## K4AgAuBi2 (C2/m)
PBE+D3(BJ) results
remark: doubtful
hole effective mass m_h* harmonically averaged over directions: 1.360 m_0

## ordered Ge0.5Sn0.5S1.5Se0.5 (P3m1)
DFT (PBE) results
remark: doubtful: it includes the strain energy of another functional's geometry
enthalpy of formation: -0.19 eV/atom

## rock-salt vanadium nitride (Fm-3m)
GFN1-xTB (tight binding) results
bulk modulus: 163 GPa
experiment: VN (Fm-3m): bulk modulus 267.7 GPa (film, from elastic constants measured by line-focus acoustic microscopy)

## ordered Ga0.75Al0.25As (Cm), ε_biax = +1% in the (001) plane, all other strains zero
MACE-MPA-0 (machine-learned potential) results
remark: without LO-TO splitting
highest-frequency Γ mode without LO–TO splitting: 321 1/cm

## ordered Cd0.25Zn0.75S0.5Se0.5 (R3m), +1.2% (11-20) biaxial strain
DFT (r2SCAN) results
strain perpendicular to the (11-20) plane: -0.948 %

## DyNi9Au2 (P6_3/mmc)
DFT (PBE) results
remark: 4f levels left out
calculated k-mesh bandgap (can be wider than the actual bandgap, values under 0.1 eV given as 0): 0.00 eV

## V2CoNiSi2 (R3m)
DFT (PBEsol) results
enthalpy of formation: -0.48 eV/atom

## CdI2, sheet
PBE+D2 results
ionization potential: 6.27 eV

## ordered Zr0.25Ti0.75O2 (Cm), ε_biax = -3% in the (100) plane, all other strains zero
GFN1-xTB (tight binding) results
remark: doubtful
hole effective mass m_h* harmonically averaged over directions: 3.575 m_0

## In6AlAs7 (I-4m2), under uniaxial strain of -4.5% in the [110] direction, other dimensions fixed
PBE+D4 results
remark: doubtful: so small a gap may close between the k-points
calculated band gap: 0.04 eV

## ordered Mg0.5Cd0.5F2 (Cmmm)
PET-MAD-S 1.6 (machine-learned potential) results
V/N: 13.0 Å^3/atom

## LiGeH3O3 (Pna2_1)
MACE-MPA-0 (machine-learned potential) results
remark: doubtful: it includes the strain energy of another functional's geometry
enthalpy of formation: -1.19 eV/atom

## Ni2GaAl2 (P3m1)
DFT (PBEsol) results
V/N: 13.4 Å^3/atom

## delta-HAlO2 (Pmn2_1)
MACE-MPA-0 (machine-learned potential) results
remark: without LO-TO splitting
highest-frequency Γ mode without LO–TO splitting: 2353 1/cm
experiment: HAlO2 (boehmite, orthorhombic, Cmc21): highest zone-centre phonon 3290 cm⁻¹ (powder, 300 K, FTIR)

## ordered Sc0.6Al0.4N (C2/m), uniaxial strain ε = +0.75% along [100]
DFT (PBEsol) results
cell length a: 10.15 angstrom
cell parameter along the b axis: 3.044 angstrom
unit-cell parameter c: 7.490 angstrom
volumetric mass density: 4.245 g/cm³
average nearest-neighbor distance ⟨d_NN⟩: 2.117 angstrom
minimum first-shell distance around Al: 2.085 angstrom

## ordered In0.5Ga0.5As (Cm), uniaxial strain ε = +1.6% along [010]
DFT (PBEsol) results
cell length a: 13.75 angstrom
cell parameter along the b axis: 4.215 angstrom
unit-cell parameter c: 11.68 angstrom
volumetric mass density: 5.436 g/cm³
average nearest-neighbor distance ⟨d_NN⟩: 2.499 angstrom
minimum first-shell distance around As: 2.437 angstrom

## ordered In0.5Ga0.5P0.5Sb0.5 (Pmm2), -2.4% (001) biaxial strain
CHGNet 0.3.0 (machine-learned potential) results
remark: doubtful: it relaxed to a cell whose proportions differ from the given one's by over 8%
strain energy: 2.991 meV/atom
average in-plane stress (tensile positive): -0.691 GPa

## ordered AlP0.25As0.75 (Pc)
MACE-MPA-0 (machine-learned potential) results
V/N: 22.7 Å^3/atom

## Pb2ZrTiO6 (P4mm)
LDA+U results
V/N: 13.1 Å^3/atom

## B2 TiNi (Pm-3m)
DFT (r2SCAN) results
V/N: 13.3 Å^3/atom
experiment: TiNi (P21/m): volume 13.70 Å³/atom (diffraction)

## VSi4C5 (P3m1)
PET-OMat-S (machine-learned potential) results
remark: without LO-TO splitting
highest-frequency Γ mode without LO–TO splitting: 859 1/cm

## L12 lanthanum tristannide (Pm-3m)
DFT (LDA) results
Fermi-surface average of v_F: 6.091 10⁵ m/s

## HfNbCN (P3m1)
DFT (PBEsol) results
enthalpy of formation: -1.21 eV/atom

## ordered TlGaSe1.5Te0.5 (P3m1), uniaxial strain ε = +2.4% along [11-20]
PBEsol+D3(BJ) results
calculated band gap: 0.00 eV